Simulation summary

Compound & Space group & System & Theory & Remark & Result & experimental value \\
\hline
trigonal Cs$_2$LiScCl$_6$ & #164 & - & PET-OMat-S (machine-learned potential) & - & second-order elastic constant C$_{44}$ 1.82 GPa; VRH Poisson's ratio 0.313; longitudinal sound velocity v$_l$ (polycrystalline) 2.546 km s⁻¹; transverse sound velocity v$_t$ of the polycrystalline aggregate 1.328 km s⁻¹; elastic Debye temperature θ$_D$ 142.0 K & - \\
cubic ScHfIrCu & #216 & - & HSE06 & - & formation enthalpy -0.73 eV per atom & - \\
rhombohedral Rb$_4$HgP$_2$ & #166 & - & r2SCAN+SOC & - & m$_e$* 0.31 m0 & - \\
tetragonal MnAgZnIn & #99 & -2.25% uniaxial strain along [110] & r2SCAN & - & average DOS within approximately ±0.2 eV of the Fermi level 0.408 states/eV per atom; Fermi velocity averaged over the Fermi surface 5.789 10⁵ m/s; spin polarisation near the Fermi level -41.17 %; largest local magnetic moment (spin contribution) 3.746 μB & - \\
trigonal TaCo$_2$As$_2$ & #164 & - & LDA & - & average DOS within approximately ±0.2 eV of the Fermi level 0.652 states/eV per atom & - \\
tetragonal Ga$_4$Sn$_2$TeS & #82 & - & PBEsol & - & B$_0$ 47 GPa & - \\
trigonal PtTeS & #156 & - & r2SCAN+D3(BJ) & - & mass per unit volume 9.427 g/cm^3; mean nearest-neighbor separation 2.540 Å; average nearest-neighbor distance around S (CN = 3) 2.499 Å; average nearest-neighbor distance around Te (CN = 3) 2.622 Å & - \\
rock-salt ZrN & Fm-3m & +1.6% biaxial strain in the (110) plane, other dimensions held & PBEsol & - & resistivity ρ at 300 K 13.1 uOhm cm & unstrained ZrN (NaCl type, Fm-3m): resistivity = 13.6 μΩ cm (298 K) \\
orthorhombic LiMgGaO$_3$ & #44 & - & r2SCAN & - & average lattice thermal conductivity at 300 K 15.20 W/(m K); isotropic average of the lattice thermal conductivity tensor at 300 K in the absence of isotopic disorder 15.38 W/(m K) & - \\
trigonal GeSn$_6$C & #156 & +2.4% biaxial strain in the (0001) plane & r2SCAN & - & a-axis length 4.382 Å; c-axis lattice parameter 14.29 Å; mass per unit volume 5.569 g/cm^3; mean nearest-neighbor separation 2.563 Å; shortest bond length from C to its first coordination sphere 2.209 Å; longest C–neighbour distance in the first coordination sphere 2.209 Å & - \\
monoclinic Pb$_5$ZnS$_5$Te & #8 & - & HSE06 & - & V/N 28.1 Å3/atom & - \\
Pt3Ga & Pm-3m & on the lattice of Pt3Pb & PET-MAD-S 1.6 (machine-learned potential) & without LO-TO splitting & highest Γ-point phonon frequency 120 cm^-1 & - \\
Ag2ZnPbS4 & I-4 & - & PBEsol & - & computed energy band gap 0.00 eV & - \\
trigonal Zr$_3$Se$_4$Te$_2$ & #164 & - & r2SCAN+D3(BJ) & without LO-TO splitting & highest Γ-point phonon frequency 254 cm^-1 & - \\
monoclinic SrTeF$_6$ & #12 & - & HSE06 & - & V/N 22.7 Å3/atom & - \\
KLi2F3 & Immm & - & HSE06 & - & computed energy band gap 9.37 eV & - \\
Mg2PdAg & Fm-3m & - & BLYP & - & computed energy band gap 0.00 eV & - \\
HfTiN2 & Pmma & - & r2SCAN & - & mass per unit volume 9.911 g/cm^3; mean nearest-neighbor separation 2.197 Å; a-axis length 5.297 Å; cell length b 3.049 Å; c-axis lattice parameter 5.277 Å; average of the 6 shortest interatomic distances from the Ti site 2.202 Å & - \\
orthorhombic LAO & #74 & - & r2SCAN+D3(BJ)-ATM & - & lowest optical-branch frequency at the BZ center (negative for an imaginary mode) 13.92 cm^-1; ⟨ε$_∞$⟩ 4.403; n$_{avg}$ (long-wavelength limit, mean over directions) 2.098 & LaAlO3 (R-3c): refractive index = 2 (single crystal, at 611 nm); LaAlO3 (phase not stated): electronic permittivity = 4 \\
ilmenite-type sodium niobium oxide & - & - & HSE06 & - & computed smallest valence-to-conduction band gap at the same k-point 5.639 eV & NaNbO3 (Pbcm): smallest direct gap = 4.45 eV (295 K, spectroscopic ellipsometry) \\
trigonal BaMnWO$_6$ & #149 & +2% uniaxial strain along [11-20] & HSEsol & - & computed energy band gap 3.56 eV & - \\
orthorhombic Cs$_4$Mg$_2$Cd$_2$As$_3$P & #42 & - & PBEsol & - & lowest optical-branch frequency at the BZ center (negative for an imaginary mode) 53.32 cm^-1 & - \\
m-lanthanum niobate & - & +2% biaxial strain in the (010) plane & r2SCAN+D3(BJ)-ATM & - & ⟨ε$_∞$⟩ 4.371; n$_{avg}$ (long-wavelength limit, mean over directions) 2.091 & unstrained LaNbO4 (C2/c): refractive index = 2.2 (at 589 nm, greatest principal value) \\
tetragonal Ta$_5$V & #123 & +3% uniaxial strain along [110] & HSE06 & without LO-TO splitting & highest Γ-point phonon frequency 215 cm^-1 & - \\